Calculated properties

At the AM05 level, iridarsenite (IrAs$_{2}$) shows a volume of 17.3 Å³/atom. In the lab, it shows a volume of 17.34 Å³/atom (diffraction).
At the r2SCAN0 level, skutterudite IrSb$_{3}$ (on the r2SCAN structure) shows a calculated band gap of 1.38 eV.